Q: What does vdW-DF give for ordered CsNiCl₁.₅I₁.₅ (space group Cm, No. 8) (NSP calculation)?
A: The volume is 34.5 Å³/atom.

Task: estimate the PBEsol result for rutile-type zirconium(IV) oxide (space group P4₂/mnm, No. 136).
Answer: volume 12.9 Å³/atom
Experimentally, ZrO2 (P21/c) has a volume of 11.70 Å³/atom (diffraction).

Task: estimate the PBE result for TaO2F (space group P42/mmc) (at 4.5 GPa).
Answer: volume 15.0 Å³/atom

Q: What does r2SCAN give for the lead tin titanium oxide Pb₃SnTi₂O₉ (space group Cmm2, No. 35)?
A: The calculated band gap is 2.65 eV.